First-principles data

PBEsol predicts that Al$_{3}$InAsSb$_{3}$ in Cm (remark: doubtful) has a mean electron mass of 0.15 electron masses. PET-OMAD-S (machine-learned potential) predicts that In3AsSb2 in P3m1 has a volume of 32.4 Å³ per atom. PBEsol gives Cs$_{4}$RbCuO$_{2}$Se in P4/mmm an elastic constant C33 of 46.30 GPa, an elastic constant C44 of 4.99 GPa, a Poisson's ratio (Hill average) of 0.341, a longitudinal speed of sound in a polycrystal of 2.739 km/s, a transverse speed of sound in a polycrystal of 1.346 km/s and an elastic Debye temperature of 139.0 K. SOGGA gives delafossite YCuO2 in R-3m a calculated band gap of 2.57 eV. Measurements on YCuO2 (phase not stated) find an optical gap of 3.5 eV. r²SCAN predicts that SrLa2ZrO6 in R-3 has a hole mass (harmonic mean over directions) of 1.745 m_e. HSE06+D3 predicts that AgHS in Aem2 has a volume of 19.1 Å³ per atom. SevenNet-l3i5 (machine-learned potential) predicts that ZnS (zinc(II) sulfide) in I4/m has a volume of 24.1 Å³ per atom. Experimentally, ZnS (P63mc) has a volume of 19.81 Å³/atom (diffraction). r2SCAN+D3(BJ)-ATM predicts that the Zr-Mo compound Zr$_{5}$Mo in C2/m ((001) in-plane biaxial strain of +2.4%, no out-of-plane cell relaxation) has a density of states within about 0.2 eV of the Fermi level of 1.268 states/eV per atom, an energy relative to the unstrained cell of 17.84 meV/atom and a mean in-plane stress, positive in tension of 5.243 GPa. SCAN predicts that WAg3 in Pmmm has a calculated band gap of 0.00 eV. HSE06 gives the Cr-In compound Cr$_{2}$In in I4/mmm a bulk modulus of 178 GPa. HSE06 predicts that Cu3Au-type CrPt$_{3}$ (under biaxial strain of +1.5% in the (110) plane) has a net moment of 0.70 μB per atom. In experiments on unstrained CrPt3 (Cu3Au type, Pm-3m), the saturation moment per atom is 0.545 μB (0 K, ordered state). r2SCAN+D4 predicts that the cesium strontium cadmium chloride Cs$_{2}$SrCdCl$_{6}$ in Fm-3m ((110) in-plane biaxial strain of +1.6%, no out-of-plane cell relaxation) has a mean electronic relative permittivity of 2.700 and a long-wavelength refractive index (mean over directions) of 1.643. HSE06 gives the Ti-Ir-Rh-Pt compound Ti$_{2}$Ir$_{2}$Rh$_{3}$Pt in Fmmm a calculated band gap of 0.00 eV. WC gives BaAuSn2Ge in I4mm a density of states within about 0.4 eV of the Fermi level of 0.287 states/eV per atom and an energy of mixing from BaAuSn3 and BaAuGe3 in the I4mm structure of 5.580 meV/atom. r²SCAN predicts that Al$_{7}$PAs$_{5}$Sb in R3m (remark: without LO-TO splitting) has a top optical phonon of 441 cm⁻¹. r2SCAN+D3(BJ) predicts that γ-indium(II) selenide (uniaxial [1-100] strain of +3%) has an energy relative to the unstrained cell of 4.791 meV/atom and a uniaxial stress, positive in tension of 1.752 GPa. PBEsol predicts that the titanium molybdenum zirconium nitride Ti$_{2}$MoZr$_{6}$N$_{3}$ in C2/m (uniaxial [010] strain of -3%) has a volume of 16.2 Å³ per atom. r²SCAN predicts that PtNiGeSi in Pmm2 (at 5 GPa) (remark: without LO-TO splitting) has a top optical phonon of 410 cm⁻¹. r²SCAN predicts that MoN$_{2}$ (molybdenum dinitride) in P6$_{3}$/mmc (at p = 15 GPa) (remark: without LO-TO splitting) has a top optical phonon of 1203 cm⁻¹. PBEsol gives the Pt-Cu compound PtCu in P4/nmm an elastic Debye temperature of 303.3 K. In experiments on PtCu (R-3m), the Debye temperature is 313.6 K (calorimetric, specific heat below 30 K). HSE06 predicts that PdAu2In in I-4m2 has a volume of 17.5 Å³ per atom. PBEsol predicts that the calcium copper selenide CaCu$_{2}$Se$_{2}$ in P-3m1 (remark: without LO-TO splitting) has a top optical phonon of 217 cm⁻¹. r²SCAN predicts that HfNbCN in I4$_{1}$md has a volume of 11.5 Å³ per atom. HSE06 gives the potassium sodium gold fluoride K$_{2}$NaAuF$_{6}$ in Fm-3m (remark: doubtful: a missing or small moment may come from starting with too little spin, or none) a density of states within about 0.2 eV of the Fermi level of 0.841 states/eV per atom. r²SCAN predicts that the strontium indium iodide SrIn$_{2}$I$_{4}$ in C2/m (at p = 2 GPa) (remark: without LO-TO splitting) has a top optical phonon of 143 cm⁻¹. PBEsol predicts that the bismuth oxide Bi$_{4}$O$_{7}$ in P-1 ((001) in-plane biaxial strain of +2%, no out-of-plane cell relaxation) has a calculated band gap of 1.04 eV. Experiment gives unstrained Bi4O7 (P-1) a band gap of 1.82 eV (powder, UV-vis diffuse reflectance). PBEsol+DMFT gives the lanthanum cobalt nickel phosphide LaCoNiP$_{2}$ in I-4m2 (under biaxial strain of +2% in the (001) plane) a calculated band gap of 0.00 eV. r²SCAN predicts that the Ba-Pd-Zn-In compound BaPdZnIn in R3m has an energy of formation of -0.53 eV per atom. rVV10 predicts that Li2Al2SeTe3 in P3m1 (remark: without LO-TO splitting) has a top optical phonon of 327 cm⁻¹. r²SCAN gives the Hf-Ni-Cu-In compound HfNiCuIn in F-43m a density of states within about 0.2 eV of the Fermi level of 0.395 states/eV per atom and a mean Fermi velocity of 4.598 10⁵ m/s. PBEsol predicts that the Sc-Co-Pb compound ScCo$_{2}$Pb in Fm-3m has a volume of 15.0 Å³ per atom. GW (G₀W₀@r2SCAN) gives the palladium mercury fluoride PdHgF$_{6}$ in R-3 a calculated band gap of 4.01 eV.